First-principles data

* (010)-oriented La2YIn3Te6 surface (C2/m), 13.3 Å thick: DFT-HSE06 calculated minimum direct band gap 1.302 eV
* (110)-oriented CsPSSe2 surface (Immm), 22.7 Å thick: DFT (LDA) calculated minimum direct band gap 1.361 eV
* (010)-oriented ZnSnPSb surface (Cc), 4.2 Å thick: HISS calculated minimum direct band gap 1.673 eV
* CuAsSe2 (Pnma), nanosheet, 2-layer: HSE12s+SOC calculated minimum direct band gap 0.731 eV
* Pb3S2Br2, (001)-oriented film, roughly 8 angstroms thick, using the ordered phase's crystallographic axes, outermost bromine atoms replaced by iodine: DFT-PBEsol calculated minimum direct band gap 1.586 eV
* 14H-PbI2, nanosheet, 4-layer: HISS calculated minimum direct band gap 3.219 eV [observed: PbI2 (R-3m): band gap = 2.8 eV (film, 2 layers, scanning tunnelling spectroscopy)]
* Ta2RuNiSi2 (R3m): HISS calculated minimum direct band gap 1.564 eV
* YBr3 (R-3), nanosheet, 2-layer: DFT (LDA) calculated minimum direct band gap 3.861 eV
* CsMo3S3 (P63/m): DFT-HSE06 (remark: doubtful: the run may have ended in a false, metastable or unconverged electronic or spin state) calculated minimum direct band gap 0.252 eV
* AcZnAsO (P4/nmm): mTASK calculated minimum direct band gap 1.209 eV
* AsSe2 (C2/m), sheet, 3 layers: rVV10 calculated minimum direct band gap 0.834 eV
* (101)-oriented Ba3Y2O6 surface (I4/mmm), 12.8 Å thick: DFT-HSE06 calculated minimum direct band gap 3.865 eV
* LaFAt2 (R3m): r2SCAN+D3(BJ) calculated minimum direct band gap 2.435 eV
* (010)-oriented K2BaCd2Te4 surface (C2/m), 9.2 Å thick: DFT-r2SCAN calculated minimum direct band gap 1.244 eV
* (110)-oriented monoclinic fergusonite LuNbO4 surface, 9.3 Å thick: DFT-HSE06 calculated minimum direct band gap 5.127 eV
* Sr2Zn3O5, (010) film, about 8 Å thick (on the ordered crystal's own axes), with Cd for the outermost Zn: DFT-r2SCAN calculated minimum direct band gap 1.703 eV
* ordered Hg0.5Zn0.5Se (Cm): DFT-HSE06 calculated minimum direct band gap 0.846 eV
* (010)-oriented Pb2CdS2Se surface (P1), 8.4 Å thick: HISS calculated minimum direct band gap 2.033 eV
* MgGeN2 (I-42d), (110) surface, 5.0 Å film: rev-vdW-DF2 calculated minimum direct band gap 1.536 eV [observed: MgGeN2 (Pna21): band gap = 4.28 eV (film, optical transmittance)]
* HgGaTeI (P3m1), nanosheet, 2-layer: HSEsol calculated minimum direct band gap 1.679 eV, hole effective mass m_h* harmonically averaged over directions 3.178 m₀
* (001)-oriented thenardite-type Cd2SiO4 surface, 11.8 Å thick: DFT-r2SCAN calculated minimum direct band gap 1.887 eV
* (100)-oriented ordered Cd0.8Hg0.2O surface (C2/m), 19.3 Å thick: DFT-HSE06 (remark: doubtful) calculated minimum direct band gap 0.510 eV
* (010)-oriented YNbO4 surface (P2/c), 5.4 Å thick: DFT-HSE06 calculated minimum direct band gap 5.598 eV [observed: YNbO4 (C2/c): optical gap = 4.4 eV (at an unstated temperature, from Tauc plots of transmittance, on a single crystal)]
* (110)-oriented Na3BrI2 surface (I4/mmm), 12.6 Å thick: DFT-HSE06 calculated minimum direct band gap 4.850 eV